| formula | space group | system | method | remark | result | experiment |
|---|---|---|---|---|---|---|
| columbite titanium dioxide | - | (110) surface plane | r2SCAN | - | surface energy σ 1.12 J/m² | TiO2 (rutile, P42/mnm): mean surface energy = 2.2 J/m² (surface enthalpy) |
| Cs2PdSi5Se4S8 | I4/mcm | - | r2SCAN | - | average volume per atom 33.0 Å³ per atom | - |
| La4Ni3O12 | C2/m | - | r2SCAN | - | formation energy with respect to competing phases 6 meV per atom | - |
| Sb3Te2S | P-3m1 | - | HSE06 | - | computed bandgap energy 0.00 eV | - |
| tetragonal In2CdGeP4 | I-42m | (001) surface plane | r²SCAN+rVV10 | may be polar | surface energy σ 0.98 J/m² | - |
| tetragonal Zr4Si5Se3 | P4mm | - | r2SCAN | - | ρ 5.56 g/cm³; formation energy with respect to competing phases 107 meV per atom; cohesive energy (E_coh) 5.43 eV/atom; total density of states (TDOS) at E_F 0.29 per eV per atom | - |
| modderite (cobalt arsenide) | - | - | r2SCAN | - | maximum magnetic moment on an individual atom 0.38 μ_B; saturation magnetic polarisation J_s 0.15 T; magnitude of the spin polarisation of the Fermi-level density of states 48 %; energy advantage of parallel spin alignment over the best alternative arrangement 11 meV per magnetic atom | - |
| scandium aluminate perovskite | - | neutral Sc vacancy (VSc), Sc-rich | r2SCAN | - | energy of formation 13.74 eV | - |
| orthorhombic boron oxide (B2O3) | Cmcm | (001) surface plane | r2SCAN | - | VBM depth below vacuum 7.50 eV | - |
| Os5Pd2 | R-3m | - | r2SCAN | - | magnetic moment 0.00 μB per atom | - |
| orthorhombic Cu4S3 | P21212 | (001) surface plane | r2SCAN | - | work function 5.61 eV | - |
| Cs2TcO3F3 | Cmc21 | - | derived from HSE06, and from the study of self-trapping (r²SCAN+rVV10, with the carrier's self-interaction removed) | - | computed band gap minus the self-trapped hole level depth 1.75 eV | - |
| monoclinic Ga3Li3SiTe4Se4 | P2 | (100) surface plane | r²SCAN+rVV10 | - | surface energy σ 0.62 J/m² | - |
| hexagonal Tc3Lu2Ge | P63/mmc | - | r2SCAN | - | shear modulus 54 GPa; E-modulus 147 GPa | - |
| monoclinic Al2CaSiO6 | P21/c | - | an estimate of Ce³⁺'s light (r²SCAN+U ΔSCF and a learned potential's force constants) | - | estimated ΔE_Stokes(Ce³⁺) 0.41 eV; predicted full width at half maximum of each of the two Ce³⁺ emission sub-bands at 300 K 262 meV | - |
| KIr2Sb2 | I4/mmm | elements: metals | r²SCAN+rVV10 | - | formation energy of the most stable exchange antisite pair 3.36 eV | - |
| orthorhombic HgKF3 | Pnma | - | HSE06 | - | computed smallest direct gap 2.83 eV; computed band gap including spin-orbit coupling 2.71 eV | - |
| orthorhombic La4N2S3 | Pnnm | - | DD-r²SCANH with spin-orbit coupling | - | computed bandgap energy 2.28 eV | - |
| pyrochlore indium germanate | - | - | r²SCAN+rVV10 | - | average volume per atom 10.4 Å³ per atom | In2Ge2O7 (C2/m): volume = 12.54 Å³/atom (diffraction) |
| CuGePS | Pca21 | - | r2SCAN | - | magnetic moment 0.00 μB per atom | - |
| orthorhombic V3CS | Cmcm | - | r2SCAN | - | formation energy from the elements -0.70 eV/atom | - |
| CoNiBeSi | P4mm | - | r2SCAN | - | formation energy from the elements -0.42 eV/atom | - |
| commensurate CDW 1T-tantalum disulfide | P-3 | - | r²SCAN+rVV10 | - | average volume per atom 19.7 Å³ per atom | TaS2 (Fmm2): volume = 35.06 Å³/atom (diffraction) |
| Sc2Nb5Ga3Al20 | Amm2 | (001) surface, slab: large | r2SCAN | - | r²SCAN ΔE_ads(H) -0.32 eV; r²SCAN ΔE_ads(N) -1.39 eV; hydrogen adsorption energy minus nitrogen adsorption energy with the r2SCAN meta-GGA functional 1.08 eV | - |